Calculated properties

WC run on SnSrP (P4/nmm, #129) finished: theoretical energy band gap = 0.00 eV; vs observed: band gap 0 eV (a metal, no gap)